Simulation summary

optB88-vdW predicts that tetragonal Al2 Rh1 Sr1 Zn1 in I4mm has a volume of 20.3 Å³/atom.

PET-OMat-S (machine-learned potential) gives Cu2NiSnO4 in P2/m a volume of 12.6 Å³/atom.

HSE gives rhombohedral Bi1 Co2 Ga1 O6 in R3 (remark: not the ground state) a volume of 10.7 Å³/atom.

r²SCAN predicts that SnGeSiO6 in P312 (-4.5% biaxial strain in the (0001) plane) has a volume of 9.1 Å³/atom.

PET-OMat-S (machine-learned potential) gives K2NaLiSe2 in P-4m2 a volume of 27.6 Å³/atom.

SevenNet-l3i5 (machine-learned potential) gives monoclinic Al1 As1 B3 P3 in Pm a volume of 14.0 Å³/atom.

B3PW91 gives cubic Co1 Ge1 Mn1 Zr1 in F-43m a volume of 13.5 Å³/atom.

GGA-PBEsol predicts that tetragonal Ga1 Mg1 Ru1 in I4mm has a volume of 15.2 Å³/atom.

vdW-DF3-opt2 predicts that CsAuS in Cmcm has a volume of 32.5 Å³/atom.

r²SCAN predicts that tetragonal Au2 Ni1 Si1 in I-4m2 has a volume of 14.6 Å³/atom.

GGA-PBEsol gives monoclinic K1 O4 Ta1 Tl2 in Cm (-1% biaxial strain parallel to (001)) a volume of 20.7 Å³/atom.

r2SCAN+rVV10 predicts that orthorhombic GeSe (uniaxial strain ε = +1% along [010]) has a volume of 23.8 Å³/atom. As measured, unstrained GeSe (Pnma) has a volume of 22.91 Å³/atom (diffraction).

GGA-PBEsol gives HfGe2 in Cmcm (-4.5% biaxial strain in the (010) plane) a volume of 16.6 Å³/atom. When unstrained HfGe2 (Cmcm) is measured, the volume is 18.03 Å³/atom (diffraction).

r²SCAN gives cubic Ni4 Sb1 Sc1 in F-43m a volume of 13.4 Å³/atom.

r²SCAN gives Ti2V3Cu in R-3m a volume of 14.3 Å³/atom.

MACE-MPA-0 (machine-learned potential) predicts that hexagonal B6 Mo1 Ti2 in P6/mmm has a volume of 8.6 Å³/atom.

r²SCAN gives orthorhombic Al3 Ga1 N4 in Amm2 (uniaxial strain ε = +1% along [100]) a volume of 10.7 Å³/atom.

GGA-PBEsol gives hexagonal Ir1 Sr1 Zn1 in P-6m2 a volume of 22.2 Å³/atom.

HSE gives rhombohedral C1 N1 Nb1 Zr1 in R3m a volume of 11.5 Å³/atom.

GGA-PBEsol gives hexagonal Mo1 N2 Zn1 in P63/mmc a volume of 9.6 Å³/atom.

HSE gives tetragonal Ag1 Cu2 Nb1 in P4/mmm a volume of 15.0 Å³/atom.

r2SCAN+rVV10 predicts that Co4PtNi in P6/mmm (at 12 GPa) has a volume of 11.1 Å³/atom.

MACE-MPA-0 (machine-learned potential) gives tetragonal Cu2 Ga1 In1 Te4 in I-4 a volume of 29.8 Å³/atom.

HSE12 gives Hf2ZrN2 in R-3m a volume of 14.0 Å³/atom.

rev-vdW-DF2 predicts that orthorhombic Pt2 W1 in Immm (12 GPa) has a volume of 14.8 Å³/atom.

r²SCAN gives tetragonal Al1 Ga1 In2 S4 in I-42m a volume of 22.9 Å³/atom.

r²SCAN gives monoclinic Be1 S2 Se2 Zn3 in Pm a volume of 19.8 Å³/atom.

r²SCAN predicts that cubic Ba1 O6 Sr1 W1 Zn1 in F-43m has a volume of 13.0 Å³/atom.

GFN1-xTB (tight binding) predicts that trigonal C5 Ge1 Si4 in P3m1 has a volume of 11.5 Å³/atom.

r²SCAN predicts that monoclinic Cs2 K1 La3 Te6 in C2/m has a volume of 42.7 Å³/atom.

r²SCAN predicts that rhombohedral Si2 Sr1 in R-3m has a volume of 24.2 Å³/atom. Measurements on Si2 Sr1 (P4332) find a volume of 23.04 Å³/atom (diffraction).

PET-MAD-S 1.6 (machine-learned potential) gives TiP-type HfP a volume of 17.9 Å³/atom.